Computed values

| formula | symmetry | case | functional | remark | result | experiment |
|---|---|---|---|---|---|---|
| CaMg2AsSb | No. 156 | Mg_Ca⁰ defect, calculated in a cell of 45 atoms | HSE | - | calculated largest spacing between adjacent energy levels near the Fermi level 1.408 eV; calculated gap between the highest occupied and lowest unoccupied levels 1.408 eV | - |
| Cs3K2AuAs2 | No. 166 | - | HSEsol+SOC | - | calculated largest spacing between adjacent energy levels near the Fermi level 1.409 eV; calculated gap between the highest occupied and lowest unoccupied levels 1.409 eV | - |
| Hg2Ge2P3As | No. 5 | - | HSE | - | calculated largest spacing between adjacent energy levels near the Fermi level 0.533 eV; calculated gap between the highest occupied and lowest unoccupied levels 0.533 eV | - |
| stannite Ag2ZnSnS4 | - | Se_Ag defect, on 1 of 10 sublattice sites | r²SCANh | doubtful: the cell isn't fully relaxed | calculated largest spacing between adjacent energy levels near the Fermi level 0.540 eV; calculated gap between the highest occupied and lowest unoccupied levels 0.540 eV; net μ_spin per cell 1 Bohr magnetons; highest spin magnetic moment among all atomic sites 0.181 Bohr magnetons | - |
| KInP2S7 | No. 5 | Ge_P defect, on 1 of 6 sublattice sites | SCAN+rVV10 | - | calculated largest spacing between adjacent energy levels near the Fermi level 2.375 eV; calculated gap between the highest occupied and lowest unoccupied levels 0.000 eV | - |
| W2S3Se | P1 | Cl substituting for S (site 2 of 3), 1 in 18 | rVV10 | - | calculated largest spacing between adjacent energy levels near the Fermi level 0.879 eV; calculated gap between the highest occupied and lowest unoccupied levels 0.000 eV | - |
| NaLiTe | No. 189 | I_Te defect (next to 6 Li and 3 Na), on 1 of 9 sublattice sites | DFT-LDA | - | calculated largest spacing between adjacent energy levels near the Fermi level 1.774 eV; calculated gap between the highest occupied and lowest unoccupied levels 0.000 eV | - |
| Na2CaGeCl6 | No. 146 | Se_Cl defect (site 1 of 2), on 1 of 24 sublattice sites | HSE | - | calculated largest spacing between adjacent energy levels near the Fermi level 3.011 eV; calculated gap between the highest occupied and lowest unoccupied levels 1.207 eV; net μ_spin per cell 1 Bohr magnetons; highest spin magnetic moment among all atomic sites 0.260 Bohr magnetons | - |
| Cd4GeSiO8 | No. 10 | - | r²SCAN | - | calculated largest spacing between adjacent energy levels near the Fermi level 1.380 eV; calculated gap between the highest occupied and lowest unoccupied levels 1.380 eV | - |
| MgSnGe2O6 | No. 146 | Bi_Ge defect (site 2 of 2), on 1 of 8 sublattice sites | DFT-LDA | - | calculated largest spacing between adjacent energy levels near the Fermi level 2.075 eV; calculated gap between the highest occupied and lowest unoccupied levels 0.000 eV | - |
| Ag3SbS2Se2 | No. 5 | Cl_S defect, on 1 of 8 sublattice sites | HSE | - | calculated largest spacing between adjacent energy levels near the Fermi level 0.738 eV; calculated gap between the highest occupied and lowest unoccupied levels 0.000 eV | - |
| Ba2SrCaS4 | P2/m | As substituting for S (next to 3 Ba, 1 Ca and 2 Sr), 1 in 16 | RS-DDH | doubtful: the run may have ended in a false, metastable or unconverged electronic or spin state | calculated largest spacing between adjacent energy levels near the Fermi level 1.858 eV; calculated gap between the highest occupied and lowest unoccupied levels 0.000 eV | - |
| Cs4TeHI | No. 107 | - | OFR2 | - | calculated largest spacing between adjacent energy levels near the Fermi level 2.195 eV; calculated gap between the highest occupied and lowest unoccupied levels 2.195 eV | - |
| Cs2PdI2Br4 | No. 139 | S_Br defect, on 1 of 16 sublattice sites | HSE | - | calculated largest spacing between adjacent energy levels near the Fermi level 1.109 eV; calculated gap between the highest occupied and lowest unoccupied levels 1.109 eV; net μ_spin per cell 1 Bohr magnetons; highest spin magnetic moment among all atomic sites 0.529 Bohr magnetons | - |
| rock-salt PbSe | - | Mg_Pb defect, on 1 of 16 sublattice sites | TASK | - | calculated largest spacing between adjacent energy levels near the Fermi level 1.339 eV; calculated gap between the highest occupied and lowest unoccupied levels 1.339 eV | undoped PbSe (cubic, Fm-3m): band gap = 0.28 eV (298 K) |
| antiperovskite Rb3AuO | No. 221 | - | HSE | - | calculated largest spacing between adjacent energy levels near the Fermi level 1.054 eV; calculated gap between the highest occupied and lowest unoccupied levels 1.054 eV | - |
| Sn3As2Se6 | No. 147 | V_Se⁰ defect, calculated in a cell of 33 atoms | HISS | - | calculated largest spacing between adjacent energy levels near the Fermi level 1.435 eV; calculated gap between the highest occupied and lowest unoccupied levels 1.435 eV | - |
| BaP2O4H4 | No. 68 | H_i⁰ defect, calculated in a cell of 44 atoms | DD-RSH-CAM | doubtful | calculated largest spacing between adjacent energy levels near the Fermi level 4.085 eV | - |
| zircon-type ZrSiO4 | - | H_O defect, on 1 of 24 sublattice sites | r²SCAN0 | - | calculated largest spacing between adjacent energy levels near the Fermi level 5.046 eV; calculated gap between the highest occupied and lowest unoccupied levels 2.168 eV; net μ_spin per cell 1 Bohr magnetons; highest spin magnetic moment among all atomic sites 0.239 Bohr magnetons | undoped ZrSiO4 (body-centred tetragonal, I41/amd): band gap = 6.5 eV (approximate experimental value) |
| Gd6MoO12 | No. 148 | N_O defect (next to 4 Gd), 4.17% N substitution | r²SCAN | doubtful | calculated largest spacing between adjacent energy levels near the Fermi level 1.214 eV; calculated gap between the highest occupied and lowest unoccupied levels 1.214 eV | - |
| Ca3STe2 | No. 194 | Te_S⁰ defect, calculated in a cell of 36 atoms | DD-RSH-CAM | - | calculated largest spacing between adjacent energy levels near the Fermi level 2.866 eV; calculated gap between the highest occupied and lowest unoccupied levels 2.866 eV | - |
| wurtzite MgSe | No. 186 | Ir_Mg defect, on 1 of 36 sublattice sites | r²SCAN0 | - | calculated largest spacing between adjacent energy levels near the Fermi level 3.329 eV; calculated gap between the highest occupied and lowest unoccupied levels 3.329 eV; net μ_spin per cell 3 Bohr magnetons; highest spin magnetic moment among all atomic sites 2.003 Bohr magnetons | undoped MgSe (zinc blende, F-43m): band gap = 4.05 eV (300 K) |
| α-WO3 | No. 130 | Bi_W defect, on 1 of 8 sublattice sites | WC | - | calculated largest spacing between adjacent energy levels near the Fermi level 0.667 eV; calculated gap between the highest occupied and lowest unoccupied levels 0.000 eV | WO3 (P21/c): band gap = 2.6 eV (n-type) |
| BiIO4 | No. 29 | - | HSE06+D3(BJ) | - | calculated largest spacing between adjacent energy levels near the Fermi level 3.584 eV; calculated gap between the highest occupied and lowest unoccupied levels 3.584 eV | optical gap = 3.17 eV (powder, indirect, hydrothermal 72 h, 52 nm crystallites, diffuse reflectance Tauc plot) |
| MgSiPAs | No. 24 | Sb_As defect, on 1 of 10 sublattice sites | HSE | - | calculated largest spacing between adjacent energy levels near the Fermi level 1.837 eV; calculated gap between the highest occupied and lowest unoccupied levels 1.837 eV | - |
| zircon-type YVO4 | - | Pb_V defect, on 1 of 6 sublattice sites | DD-r²SCANH | doubtful | calculated largest spacing between adjacent energy levels near the Fermi level 3.872 eV; net μ_spin per cell 1 Bohr magnetons; highest spin magnetic moment among all atomic sites 0.248 Bohr magnetons | undoped YVO4 (I41/amd): band gap = 3.8 eV |
| ZrPt2S2Se4 | No. 8 | Sb_S defect (next to 1 Pt and 2 Zr), 8.33% Sb substitution | HSE06+D3(BJ) | doubtful: a hybrid seldom loses a moment, so this one has probably kept a false state from its start | calculated largest spacing between adjacent energy levels near the Fermi level 0.467 eV; calculated gap between the highest occupied and lowest unoccupied levels 0.000 eV; net μ_spin per cell 0.000 Bohr magnetons; highest spin magnetic moment among all atomic sites 0.000 Bohr magnetons | - |
| MgCoO3 | No. 148 | F_O defect, on 1 of 24 sublattice sites | r²SCANh | doubtful: the cells may differ in a second way, such as a distortion that only some of them made, so their differences needn't come from the stated change | calculated largest spacing between adjacent energy levels near the Fermi level 1.740 eV; calculated gap between the highest occupied and lowest unoccupied levels 1.740 eV | - |
| Pb4Se3Te | No. 12 | Se_Pb⁰ defect (site 5 of 5), calculated in a cell of 32 atoms | HSE | - | calculated largest spacing between adjacent energy levels near the Fermi level 0.739 eV; calculated gap between the highest occupied and lowest unoccupied levels 0.739 eV | - |
| InGaSSe | No. 12 | V_Ga⁰ defect, calculated in a cell of 24 atoms | r²SCAN+D3(BJ)-ATM | - | calculated largest spacing between adjacent energy levels near the Fermi level 1.154 eV; calculated gap between the highest occupied and lowest unoccupied levels 0.208 eV | - |
| SbSeCl | No. 166 | Sn_Sb defect, on 1 of 8 sublattice sites | HISS | doubtful: the moment doesn't fit the electron count, so bands are partly filled on this k-mesh | calculated largest spacing between adjacent energy levels near the Fermi level 0.502 eV; calculated gap between the highest occupied and lowest unoccupied levels 0.000 eV; net μ_spin per cell 0.500 Bohr magnetons; highest spin magnetic moment among all atomic sites 0.126 Bohr magnetons | - |
| chalcopyrite ZnGeAs2 | I-42d | Fe substituting for Zn, 1 in 8 | HSE | - | calculated largest spacing between adjacent energy levels near the Fermi level 0.943 eV; calculated gap between the highest occupied and lowest unoccupied levels 0.943 eV; net μ_spin per cell 4 Bohr magnetons; highest spin magnetic moment among all atomic sites 3.495 Bohr magnetons | undoped ZnGeAs2 (I-42d): band gap = 1.15 eV |